Calculated properties

Within GFN1-xTB (tight binding), B3 BeSe (ε$_{biax}$ = -2.25% in the (001) plane) is found to have a cell volume per atom of 17 Å³/atom.
As measured, LiI (Fm-3m) has a highest zone-centre phonon of 144 cm⁻¹ (film, far-infrared transmission). Within PBE, LiI in Fm$\bar{3}$m (remark: without LO-TO splitting) is found to have a highest Γ-point phonon frequency of 118 cm⁻¹.